Simulation summary

Task: estimate the SevenNet-0+D3(BJ) (machine-learned potential) result for InSb3S2Te4 [Pm] (+1% biaxial strain in the (001) plane).
Answer: volume 28.6 Å^3/atom

Q: What does r2SCAN+D3(BJ) give for CBrN [No. 107] (at 4 GPa)?
A: The volume is 19.8 Å^3/atom.

Q: What does DFT-HSE06 give for Sc₆TeSe₄ [No. 12]?
A: The volume is 21.8 Å^3/atom.

Q: What does PET-OMAD-S (machine-learned potential) give for Sc₂Pd₄ZnIn [No. 166] ((112̄0)-plane biaxial strain: +1.5%)?
A: The volume is 16.5 Å^3/atom.

Q: What does rVV10 give for C12H14Cl2N2O8 [P-1]?
A: The volume is 10.0 Å^3/atom.
Measurements on C12H14Cl2N2O8 (P-1) find a volume of 10.17 Å³/atom (120 K, diffraction).

Task: estimate the DFT-r2SCAN result for Ti₃V₃CN₅ [No. 156].
Answer: volume 9.2 Å^3/atom

Q: What does DFT (LDA) give for spinel Y₂CdS₄ [No. 227]?
A: The volume is 24.0 Å^3/atom.

Q: What does rMS-RPBEl give for In2BiSe [R-3m]?
A: The volume is 28.1 Å^3/atom.

Task: estimate the DFT-PBEsol result for Fr₂KGaCl₆ [No. 225].
Answer: volume 30.4 Å^3/atom

Q: What does PET-MAD-S 1.6+D3(BJ) (machine-learned potential) give for C₆H₂B₂Cl₂Se₄ [No. 2] (at 2 GPa)?
A: The volume is 16.5 Å^3/atom.

Task: estimate the DFT-PBEsol result for Rh₄NiCu [No. 156].
Answer: volume 12.9 Å^3/atom

Q: What does PET-OMAD-S (machine-learned potential) give for Ca₂Zn₅Al₂ [No. 123]?
A: The volume is 19.1 Å^3/atom.